Calculated properties

GeSSe (P-3m1, trigonal), neutral S vacancy (V_S), 54-atom simulation cell, with respect to the elemental phases by PET-OMat-S (machine-learned potential) (remark: doubtful: it includes the strain energy of another functional's geometry) → defect formation energy 0.87 eV
AgAl (P-6m2, hexagonal) by PBEsol → density of states within about 0.2 eV of the Fermi level 0.240 states/eV per atom, mean Fermi velocity 9.953 10⁵ m/s
ordered PtGe0.5Si0.5 (Pmc21, orthorhombic), (010) surface plane, film thickness 6.1 Å by LDA (remark: doubtful: it includes the strain energy of another functional's geometry) → surface energy 2.11 J/m2
Co3Ni (P4/mmm, tetragonal) by PBEsol → longitudinal speed of sound in a polycrystal 6.408 km/s, transverse speed of sound in a polycrystal 3.445 km/s, elastic Debye temperature 525.4 K
ScTiB4 (Immm, orthorhombic) by PET-OMat-S (machine-learned potential) → volume 9.3 Å³/atom
IrNi2Au (Pmmm), (110) surface, 8.7 Å film by PBE (remark: doubtful) → net moment 0.33 μB/atom
skutterudite-type NiSb3, Fe dopant on a Ni site (Fe_Ni), Fe doping level: 25% by AM05 → density of states within about 0.4 eV of the Fermi level 0.422 states/eV per atom
L12 TiPt3 (Pm-3m), (111) surface, 6.8 Å film by optB88-vdW (remark: doubtful: it includes the strain energy of another functional's geometry) → surface energy 2.10 J/m2
TaSiC2 (P63mc), neutral C vacancy (next to 1 Si and 3 Ta), 32-atom cell, from the pure elements by PBE → defect formation energy 1.11 eV
B3N2As (C2/m, monoclinic), (100) surface plane, film thickness 5.4 Å by LDA → density of states within about 0.2 eV of the Fermi level 0.089 states/eV per atom
ordered Cs0.5Rb0.5O (Pmmn, orthorhombic) by PBEsol → volume 23.5 Å³/atom
Ti2NbN3 (I4/mmm, tetragonal), (001) surface plane, film thickness 12.8 Å by PET-OMAD-S (machine-learned potential) → surface energy 1.32 J/m2
Pd2Si (P-62m), (10-10) surface, 22.4 Å film by PBEsol → density of states within about 0.2 eV of the Fermi level 0.215 states/eV per atom
MgCd2Zn3O6 (C2, monoclinic) by SevenNet-0 (machine-learned potential) → energy of formation -1.50 eV/atom
ordered Zn0.25Cd0.75S0.75Se0.25 (Amm2, orthorhombic) by PBE → mean distance from Cd to its 4 nearest neighbours 2.578 Å
ordered Ge1.5Si1.5N4 (Pm, monoclinic), neutral Si vacancy (V_Si) (site 3 of 3), 28 atoms per supercell by revPBE+D3(BJ) → calculated widest gap near the Fermi level 2.154 eV, calculated gap between filled and empty levels 0.000 eV
alpha-gallium, (010) surface plane, film thickness 15.3 Å by PBEsol → density of states within about 0.2 eV of the Fermi level 0.540 states/eV per atom
Sc3Al2InN6 (Cm, monoclinic) by r²SCAN → mean distance from In to its 6 nearest neighbours 2.256 Å, mean distance from Al to its 6 nearest neighbours 2.171 Å
Hf2CO (R-3m), S substituting for C, 25% S by PBEsol → density of states within about 0.4 eV of the Fermi level 0.333 states/eV per atom
Ca2Sc2CP2 (P-6m2, hexagonal), Ge dopant on a P site (Ge_P), Ge doping level: 12.5% by r²SCAN → lattice constant a 3.960 Å, lattice constant c 11.58 Å, mean distance from the doped site to its 7 nearest neighbours 2.824 Å, change in volume per atom 1.117 %
Hf3ZrTi2C3N3 (P31m, trigonal) by PBEsol → energy of formation -1.28 eV/atom
L21 FeCo2Ge, (110) surface plane, film thickness 8.1 Å by PBE → work function 4.72 eV
delta-GaSe (P63mc) by PBE0@PBE → calculated smallest direct gap 2.159 eV; vs measured: GaSe (P63mc): band gap = 2.3 eV (film, 3 layers, 77 K, scanning tunnelling spectroscopy)
rhombohedral bismuth selenide, 2D form, 2L by PBE+D3(BJ) → ionization energy 5.58 eV